Simulation summary

tetragonal Mg6RuS6O2 (I4/mmm, no. 139) by PET-OMat-S (machine-learned potential) -> average volume per atom 17.1 Å^3/atom
orthorhombic PtCu (Cmmm, no. 65) by MEAM (force field) -> average volume per atom 13.6 Å^3/atom
monoclinic Ni6Ga2Cd (C2/m, no. 12) by r²SCAN -> average volume per atom 12.1 Å^3/atom
trigonal ordered GaTe0.125Se0.5S0.375 (P3m1, no. 156), (0001) biaxial strain, ε = -2.4% by HSE06+D3 -> average volume per atom 23.7 Å^3/atom
rhombohedral CsICl6 (R-3, no. 148), (0001) biaxial strain, ε = -1.5% by PBEsol+D3(BJ) -> average volume per atom 26.6 Å^3/atom
triclinic C16H22Br6F2N2Sn (P-1, no. 2) by r2SCAN+D3(BJ) (remark: doubtful: the cell isn't fully relaxed) -> average volume per atom 12.3 Å^3/atom; vs measured: volume 12.91 Å³/atom (296 K, diffraction)
BaSrZrTiO6 (F-43m), +4.5% uniaxial strain along [001] by rev-vdW-DF2 -> average volume per atom 14.0 Å^3/atom
orthorhombic CaZnSn4 (Immm, no. 71) by PBEsol -> average volume per atom 25.3 Å^3/atom